beta-AlCo was studied in rSCAN, where its net magnetic moment μ equals 0.05 μB/atom. Within DFT (PBEsol), orthorhombic BaNiO3Sr (space group Imm2) is found to have a net magnetic moment μ of 0.02 μB/atom. Within DFT (PBE), AlCCr<sub>2</sub> (space group P6<sub>3</sub>/mmc, #194) (keeping the V<sub>2</sub>AlC lattice) is found to have a net magnetic moment μ of 0.36 μB/atom. Within DFT-LDA, Ba<sub>2</sub>HfO<sub>6</sub>Ru (space group P4/mmm, #123) (-1.6% (001) biaxial strain) (remark: not the ground state) is found to have a net magnetic moment μ of 0.00 μB/atom. Ag<sub>2</sub>Cl<sub>6</sub>Re (space group R-3, #148) (-2.4% (0001) biaxial strain) was studied in DFT (PBE), where its net magnetic moment μ equals 0.33 μB/atom. CoCrO<sub>3</sub> (space group R3c, #161) was studied in DFT (PBE) (remark: not the ground state), where its net magnetic moment μ equals 0.00 μB/atom. Fe<sub>2</sub>O<sub>5</sub>Ti (space group Cmc2<sub>1</sub>, #36) (uniaxially strained by +3% along [100]) was studied in revPBE, where its net magnetic moment μ equals 0.00 μB/atom. TiSiN (space group I41md) (+0.8% biaxial strain in the (001) plane) was studied in DFT (PBE), where its net magnetic moment μ equals 0.21 μB/atom. CrF<sub>6</sub>Li<sub>2</sub> (space group P4<sub>2</sub>/mnm, #136) (uniaxially strained by +0.5% along [001]) was studied in DFT (PBEsol), where its net magnetic moment μ equals 0.22 μB/atom. Within PBE+U, Cr<sub>3</sub>O<sub>10</sub>Te<sub>2</sub> (space group P-1, #2) is found to have a net magnetic moment μ of 0.40 μB/atom. cubic perovskite F<sub>3</sub>MnTl was studied in PBEsol+U, where its net magnetic moment μ equals 0.00 μB/atom. Within rev-vdW-DF2, CrSBr (space group Pmmn) (+0.8% uniaxial strain along [001]) is found to have a net magnetic moment μ of 1.00 μB/atom. In the lab, unstrained CrSBr (orthorhombic layered van der Waals, Pmmn) shows a saturation moment per atom of 0.9167 μB (single crystal, in a saturating field, magnetization).